Computed values

Formula; Symmetry; Method; Cell volume per atom [A^3/atom]; measured
beta-Pb3V2O8; -; HSE06; 15.9; Pb3V2O8 (R-3m): volume 16.27 Å³/atom (diffraction)
Sc2MgN; P63/mmc; PBEsol; 17.4; -
Fe5Ir3; Cmmm; r2SCAN; 13.2; -
FeB2; Pnma; r2SCAN; 7.1; FeB2 (P6/mmm): volume 8.12 Å³/atom (diffraction)